Calculated properties

compound; symmetry; system; functional; result; measured
cubic MnNbZn4; F-43m; -; PBEsol+DMFT; "largest paramagnetic-state d-shell local moment at long times 1.996 μB; largest instantaneous d-shell moment m_inst 2.821 μB; ratio of the quasiparticle effective mass to the band mass 2.890"; -
orthorhombic Co6Ga5Al; Cmmm; -; r2SCAN+rVV10; DOS near EF (about ±0.4 eV) 0.564 states/eV per atom; -
rhombohedral La6WO12; R-3; -; HSE06; "lattice parameter a 10.28 Å; lattice parameter c 9.911 Å; mass density 6.646 g/cm³; average nearest-neighbour interatomic distance 2.184 Å"; -
tetragonal FrK2NbO4; I-42m; +1.5% [110]/[001] shear strain; r2SCAN; "harmonic mean of the directional hole effective masses 2.901 m_0; strain energy per atom 0.162 meV per atom; tangential stress 0.164 GPa"; -
Bi2S3; P31c; -1.6% biaxial strain in the (0001) plane; r2SCAN; CBM effective mass 0.24 m_0; Bi2S3 (Pnma): electron mass 0.76 m_e (polycrystal, 3.4e+19 carriers per cm³, 295 K)
triclinic C12H12N2Te2; P-1; P = 6 GPa; HSE06+D3(BJ); "calculated minimum direct band gap 1.796 eV; harmonic mean of the directional hole effective masses 0.766 m_0"; -
triclinic C4Br4S3; P-1; P = 3 GPa; r2SCAN+D3(BJ); harmonic mean of the directional hole effective masses 2.563 m_0; -
triclinic C8H9N3O2S2; P-1; -; HSE06+D3(BJ); "calculated minimum direct band gap 3.593 eV; isotropic shear modulus μ (Hill approximation) 5.97 GPa; VRH-averaged elastic modulus E 15.51 GPa; polycrystalline Poisson's ratio ν (Hill average) 0.299"; -
Cu2ZnIn2Se5; Cm; on the lattice of Cu2CdIn2Se5; r2SCAN; calculated bandgap 0.00 eV; -
tetragonal NbFeGa5; P4/mmm; keeping the ZrFeGa5 lattice; WC; DOS near EF (about ±0.2 eV) 0.525 states/eV per atom; -
monoclinic KAuCl4; C2/c; -; r2SCAN; calculated minimum direct band gap 2.199 eV; -
rhombohedral Na2Li2SrP2; R-3m; -; r2SCAN; E_f -0.83 eV atom⁻¹; -